First-principles data

CsGaOBr2 [P-4] | HSE06 | calculated least direct gap: 4.93 eV
Pb(HCO2)2 [P2_12_12] | HSE06 | calculated least direct gap: 5.47 eV
Cu2GeS3 [Cmc21] | HSE06 | calculated least direct gap: 1.50 eV [lab value: Cu2GeS3 (Cc): band gap 1.59 eV (exciton photoluminescence)]
LiScSe2 [R-3m] | r2SCAN+rVV10 | calculated least direct gap: 2.26 eV
Cs2Ti2O5 [C2/m] | HSE06 | calculated least direct gap: 5.17 eV
elpasolite Cs2LiLuCl6 | HSE06 | calculated least direct gap: 6.77 eV | density: 3.80 g/cm³ | energy above competing phases: -3 meV/atom
TlCuSn4Te5 [I-4] | HSE06 | calculated least direct gap: 0.66 eV
sulvanite-type Cu3NbS4 | HSE06 | calculated least direct gap: 3.11 eV